## orthorhombic ZnMgTe2 (Pmc2_1), under biaxial strain of +1.2% in the (100) plane
HSE06 hybrid DFT results
theoretical Eg: 2.4 eV

## monoclinic ZnMg2O3 (Cc), ε_biax = +2.4% in the (001) plane, all other strains zero
GGA-PBEsol results
lowest ω_opt(Γ) (< 0 if imaginary): 119.7 cm^-1
average high-frequency dielectric constant: 3.603
isotropically averaged refractive index n(λ → ∞): 1.898

## monoclinic Au2Pt (C2/m), uniaxial strain ε = +2.4% along [100]
GGA-PBEsol results
near-Fermi-level density of states (DOS, window half-width ≈ 0.2 eV): 0.485 states/eV per atom
uniaxial stress (tension positive): 1.786 GPa

## orthorhombic Pt2Nb (Immm), uniaxial strain ε = +3% along [010]
rMS-RPBEl results
volume per atom: 16 Å³/atom
observed: unstrained Pt2Nb (Immm): volume 15.60 Å³/atom (diffraction)

## cubic IrWTa2 (Fm-3m)
SevenNet-0 (machine-learned potential) results
compression modulus: 261 GPa

## rhombohedral Zn4SSeTe2 (R3m)
r2SCAN meta-GGA results
volume per atom: 25 Å³/atom

## tetragonal SnGa2S (I-42d)
PET-MAD-S 1.6 (machine-learned potential) results
elastic modulus C44: 26.78 GPa
ω_max(Γ) of the simulation cell: 241.6 cm^-1
Poisson's ratio (Voigt–Reuss–Hill average): 0.300
vL (polycrystal): 3.977 km/s
vt (polycrystal): 2.127 km/s
Debye characteristic temperature from elastic data: 241.2 K

## tetragonal ZnNaRbO2 (I4mm)
N12 results
volume per atom: 20 Å³/atom

## hexagonal SnRu (P6_3/mmc)
GGA-PBEsol results
remark: without LO-TO splitting
top zone-centre optical mode: 198 cm^-1

## orthorhombic Zr3Hf (Pmm2)
GGA-PBEsol results
volume per atom: 22 Å³/atom

## zinc-blende InN, external pressure of 2.5 GPa
LAK results
volume per atom: 16 Å³/atom
observed: InN (P63mc) at ambient pressure: volume 15.39 Å³/atom (diffraction)

## orthorhombic Ga2AlNAs2 (Imm2), uniaxial strain ∥ [100]: +2.25%, transverse dimensions constant
M08-SO results
theoretical minimum direct band gap: 2.560 eV

## LaPdAg2 (R3m)
GGA-PBEsol results
remark: without LO-TO splitting
top zone-centre optical mode: 178 cm^-1

## rhombohedral ZnCd4Se2Te3 (R3m)
PBE0+SOC results
theoretical Eg: 1.4 eV

## cubic PtVNb6 (Pm-3)
SG4 results
volume per atom: 17 Å³/atom

## cubic Nb3AsN (Pm-3m)
HSE06 hybrid DFT results
remark: doubtful: it includes the strain energy of another functional's geometry
formation energy per atom: -0.6 eV per atom